Ni5Pr (P6/mmm) / PBE+D3 / longitudinal acoustic velocity (v_L) 5.32 km s⁻¹ / transverse sound velocity 2.85 km s⁻¹ / Debye temperature 394 K; vs observed: Debye temperature 334 K (calorimetric)
CuHo2BaO5 (Pnma) / DFT (LDA) / atomic volume 12.8 Å3/atom; vs observed: volume 13.67 Å³/atom (diffraction)
Be (P6_3/mmc) / PBE0 / a 2.264 Å / lattice parameter c 3.548 Å; vs observed: a = 2.286, c = 3.589 Å (hcp, single crystal, 300 K, single-crystal energy-dispersive XRD)
K2Mo2O7 (P-1) / r²SCAN+D4 / a 6.937 Å / b-axis length 7.210 Å / lattice parameter c 7.519 Å / α 82.39 degrees / crystallographic angle β 68.01 degrees / interaxial angle gamma 85.48 degrees
rutile ZnF2 (P42/mnm) / B3LYP / maximum Gamma-point phonon wavenumber with the LO-TO correction 503 cm^-1
AlYO3 (Pnma) / BLYP / bulk elastic modulus 182 GPa; vs observed: bulk modulus 204 GPa (room-temperature measured value quoted from Poirier)
Al2Be3Si6O18 (P6/mcc) / r²SCAN+D4 / a 9.202 Å / lattice parameter c 9.197 Å; vs observed: a = 9.215, c = 9.192 Å (beryl)
Ruddlesden-Popper TiSr2O4 (I4/mmm) / DFT-PBEsol (remark: the highest polar mode's) / long-wavelength transverse optical (TO) phonon frequency 548 cm^-1
Ag5SbS4 (Cmc2_1) / revPBE (remark: it relaxed far from the starting structure) / ΔE_f -0.09 eV atom⁻¹
rhombohedral Ni3S2 / HSE06+D3 (remark: D3 may have made this false) / Debye temperature 462 K
rocksalt TiC / optB86b-vdW / ΔE_f -0.95 eV atom⁻¹; vs observed: formation enthalpy -184.1 kJ/mol (NaCl type, 298 K)
D022 Al3Ti / DFT-PBE / a 3.845 Å / lattice parameter c 8.623 Å; vs observed: a = 3.84, c = 8.596 Å (tI8)
orthorhombic ZnSiN2 (Pna2_1) / MS2 / calculated band gap 3.51 eV
PbAlO4B (Pnma) / revPBE+D3 / bulk elastic modulus 86 GPa
PdZr (Cmcm) / r²SCAN+rVV10 / atomic volume 18.8 Å3/atom
tetragonal GaAgS2 / DFT (LDA) / ΔE_f -0.53 eV atom⁻¹; vs observed: formation enthalpy -302.8 kJ/mol, or -0.7846 eV/atom (298 K, EMF)